Computed values

rhombohedral Mg3Rh4Ti in R-3m, #166 by PET-OMAD-S (machine-learned potential) => volume 14 Å³/atom
orthorhombic AsCrPd in Pnma, #62 by PET-OMat-S (machine-learned potential) => volume 16 Å³/atom
monoclinic BeCd2SeTe3Zn in Cm, #8 by DFT (r2SCAN) => volume 29 Å³/atom
cubic F6NaRb2Rh in Fm-3m, #225 by PET-MAD-S 1.6+D3(BJ) (machine-learned potential) => volume 15 Å³/atom; vs measured: volume = 15.31 Å³/atom (diffraction)
orthorhombic CaCuP2 in Cmcm, #63 by MACE-MPA-0 (machine-learned potential) => volume 18 Å³/atom
orthorhombic Co5RuTa2 in Cmmm, #65 by DFT-PBEsol => volume 12 Å³/atom
monoclinic Hf5Si6Ti in C2, #5 by SevenNet-0 (machine-learned potential) => volume 17 Å³/atom
Cu3SnO4 in I4mm by rev-vdW-DF2 => volume 14 Å³/atom